Computed values

According to r2SCAN, tetragonal MnCo5Zn4 (P4/mmm) has a crystallographic density Dx of 8.45 g/cc, a decomposition energy (negative if stable) of 116 meV/atom, an atomisation energy per atom of 3.25 eV atom⁻¹ and a density of states at the Fermi energy of 0.54 per eV per atom. At the r2SCAN level, orthorhombic CuRuO4 (Pnc2) shows a crystallographic density Dx of 6.34 g/cc, a decomposition energy (negative if stable) of 35 meV/atom, an atomisation energy per atom of 4.44 eV atom⁻¹ and a density of states at the Fermi energy of 0.19 per eV per atom. At the r2SCAN level, trigonal MgAl2Ge2 (P-3m1) shows a magnetic moment per atom of 0.00 μB/atom. According to r²SCAN+U, tetragonal HfV2O6 (P42/mnm) has a largest local moment of 0.84 Bohr magnetons, a spontaneous magnetization of 0.24 T and an energy gain of the FM state over the most stable alternative spin configuration of 11 meV per magnetic atom. At the HSE06 level, Ag2MoO4 (Fd-3m) shows a calculated bandgap energy of 3.59 eV. Experiment gives it an optical gap of 3.38 eV (the highest of five samples, the lowest being 3.30 eV, at an unstated temperature, by diffuse reflectance, on a powder). At the r2SCAN level, Y3Ni3Ga8 (Cm) shows a formation energy from the elements of -0.60 eV atom⁻¹. According to r2SCAN, orthorhombic MnTh2N3 (Immm) has a crystallographic density Dx of 10.76 g/cc, a decomposition energy (negative if stable) of -15 meV/atom, an atomisation energy per atom of 6.48 eV atom⁻¹ and a density of states at the Fermi energy of 0.25 per eV per atom. In experiments on MnTh2N3 (Immm), the density is 10.796 g/cm³ (U2CrN3 type, X-ray density, X-ray diffraction). At the PBEsol+DMFT at 600 K with a fixed double counting level, tetragonal Ti2NbPd (P4/mmm) shows a magnetic-ion character at the poorer band edge in DMFT, set to 0 if gapless or if a wide band determines the gap of 0.00 %. At the r2SCAN level, monoclinic aluminum iodide (C2/m) shows a formation energy from the elements of -0.77 eV atom⁻¹. Experiment gives AlI3 (P21/c) a formation enthalpy of -313.8 kJ/mol (298 K). At the r2SCAN level, triclinic Cu5Cr2O10 (P-1) shows a B0 of 63 GPa. At the r2SCAN level, orthorhombic CrMoO4 (Cmmm) shows a crystallographic density Dx of 5.65 g/cc, a decomposition energy (negative if stable) of 17 meV/atom and an atomisation energy per atom of 5.66 eV atom⁻¹. At the r2SCAN level, arsenolite (arsenic trioxide) shows a formation energy from the elements of -1.26 eV atom⁻¹. Experimentally, As4O6 (Fd-3m) has a formation enthalpy of -1313.9 kJ/mol, or -1.3618 eV/atom (octahedral, 298 K). At the r2SCAN level, monoclinic Sc8As4Se3 (C2/m) shows a volume of 21.3 Å³/atom. According to r2SCAN, monoclinic Ca2Ti3O8 (C2/m) has a crystallographic density Dx of 3.66 g/cc, a decomposition energy (negative if stable) of 8 meV/atom and an atomisation energy per atom of 6.56 eV atom⁻¹. At the AFQMC on cohesion (with the RPA's size correction) level, cubic KLi2Sb (Fm-3m) shows an E_coh (AFQMC) of 2.39 eV atom⁻¹ and a relative correlation contribution to the cohesive energy of 48 %. At the HSE06 fit to orders, Monte Carlo level, Li3CrO4 (Pmn21) (transition: Curie) shows a Curie temperature from HSE06 energy mapping of 2 K.